Calculated properties

Sn2SSeTe2 in P3m1, trigonal by rev-vdW-DF2 -> atomic volume 27.9 A^3/atom
WC (tungsten carbide) in P4/nmm, tetragonal, (100)-plane biaxial strain: +1.5% by DFT-LDA -> density of states within about 0.2 eV of the Fermi energy 0.488 states/eV per atom, mean carrier speed at the Fermi energy 7.035 10⁵ m/s
intermetallic MnNi2In3 in P4/mmm, tetragonal by TM (remark: doubtful: it includes the strain energy of another functional's geometry) -> formation energy from the elements -0.09 eV/atom
LuAlB2O6 in R-3, rhombohedral by DFT (r2SCAN) -> bulk modulus B 191 GPa
Al4AsSb3 in R3m, rhombohedral by DFT (PBEsol) -> calculated min. direct gap 0.385 eV
BeCu2GeS4 in Fmm2, orthorhombic by TM (remark: doubtful: it includes the strain energy of another functional's geometry) -> total energy with respect to the I-4-ordered phase 29.19 meV per atom
SiSn in P3m1 by hybrid DFT (HSE06) -> calculated E_g 1.04 eV
LiMgPdSn-type CrFeCoGe, (001)-plane biaxial strain: -1.6% by r2SCAN+rVV10 -> net magnetization 0.75 μB/atom [observed: unstrained CrFeCoGe (F-43m): saturation moment per atom = 0.75 μB (polycrystal, 5 K, M(H) in a PPMS)]